Simulation summary

[hybrid DFT (HSE06)] Hf1 La1 Li1 O6 Ti1 (space group F-43m), under 2.5 GPa: computed smallest direct gap = 3.899 eV
[DFT-PBEsol] delafossite LuAgO2 (space group R-3m): lattice constant a = 3.397 Å, lattice constant c = 18.50 Å, density = 8.482 g/cm³, mean distance to the nearest neighbour = 2.086 Å, shortest distance from Lu to its first shell of neighbours = 2.221 Å, longest distance from Lu to its first shell of neighbours = 2.221 Å; vs lab value: a = 3.409, c = 18.588 Å (powder XRD)
[PET-OMAD-S (machine-learned potential)] Hg1 S1 Se1 Zn1 (space group R3m), biaxially strained by +1% in the (0001) plane: energy relative to the unstrained cell = 1.404 meV/atom, mean in-plane stress, positive in tension = 0.950 GPa
[HSE06@PBE] Hf2 La1 Na1 O6 (space group I-42m): computed band gap = 6.12 eV